Simulation summary

HSE06 predicts that ZrAuZn4 (space group P6/mmm, No. 191) (biaxially strained by +0.8% in the (11-20) plane) has a density of states within about 0.2 eV of the Fermi energy of 0.362 states/eV per atom, a strain energy Es of 1.366 meV per atom and a half-trace of the in-plane stress tensor (compression negative) of 1.618 GPa.
HSE03+SOC predicts that ZrNbSi (space group Ima2, No. 46) has a density of states within about 0.2 eV of the Fermi energy of 0.538 states/eV per atom.
MS1 gives SrAu3Ga2 (space group P6/mmm, No. 191) a density of states within about 0.2 eV of the Fermi energy of 0.408 states/eV per atom.
r2SCAN+D3(BJ) predicts that TiSSe (space group P-3m1, No. 164) has a density of states within about 0.2 eV of the Fermi energy of 0.171 states/eV per atom.
HSE12 gives HfVSi (space group P4/nmm, No. 129) a density of states within about 0.2 eV of the Fermi energy of 0.296 states/eV per atom.
HISS predicts that L21 Co2FeAl (biaxially strained by -1% in the (001) plane) has a density of states within about 0.2 eV of the Fermi energy of 0.412 states/eV per atom, a spin polarisation of the electronic states near the Fermi level of -42.11 %, a maximum atom-resolved spin moment of 3.266 Bohr magnetons, a strain energy Es of 9.571 meV per atom and a half-trace of the in-plane stress tensor (compression negative) of -3.585 GPa. In experiments on CoFe0.5Al0.5 (Pm-3m), the ordered moment is 2.68 μB (film, 10 nm, for Fe, 300 K, XMCD sum rules).
OFR2 gives hexagonal close-packed elemental barium (starting from the Cmcm structure) a density of states within about 0.2 eV of the Fermi energy of 1.683 states/eV per atom and a structural energy difference ΔE relative to the bcc phase of 24.62 meV per atom.
LDA predicts that Pt3Cu (space group I4/mmm, No. 139) has a density of states within about 0.2 eV of the Fermi energy of 1.205 states/eV per atom and an avg. Fermi velocity vF of 2.658 10⁵ m/s.
rSCAN predicts that Sn2SiC (space group P3m1, No. 156) (uniaxial [0001] strain of +1%) has a density of states within about 0.2 eV of the Fermi energy of 0.156 states/eV per atom and an avg. Fermi velocity vF of 3.495 10⁵ m/s.
HSE03 gives Mo2CuAl (space group P4/mmm) a density of states within about 0.2 eV of the Fermi energy of 0.372 states/eV per atom and an avg. Fermi velocity vF of 7.061 10⁵ m/s.
optPBE-vdW gives CsIn2 (space group Imma, No. 74) a density of states within about 0.2 eV of the Fermi energy of 0.840 states/eV per atom.
rev-vdW-DF2 predicts that Ba2CuZn (space group R3m, No. 160) (at a pressure of 1.5 GPa) has a density of states within about 0.2 eV of the Fermi energy of 0.868 states/eV per atom and an avg. Fermi velocity vF of 3.787 10⁵ m/s.